Calculated properties

Compound; Symmetry; Case; Theory; Volume [Å³ per atom]; measured
VSi2; Fm-3m; -; PBEsol; 15; VSi2 (P6422): volume 12.82 Å³/atom (diffraction)
monoclinic ordered SrZr0.5Ti0.5O3; No. 12; -; r²SCAN+D3(BJ)-ATM; 13; -
rhombohedral PbSi3Ge4; No. 160; (0001) in-plane biaxial strain of -1.5%; HSE06; 23; -
In7PAs6; R3m; at 6 GPa; GFN1-xTB (tight binding); 26; -
WSi; P4/nmm; -; HSE06; 14; -
CuPb2As3; Cc; +1.5% biaxial strain in the (010) plane; PBEsol; 27; -
tetragonal Au2BaTe2; No. 139; -; LDA; 27; -
monoclinic Pt5Rh; No. 12; +2.4% strain applied along the [100] axis; optPBE-vdW; 16; -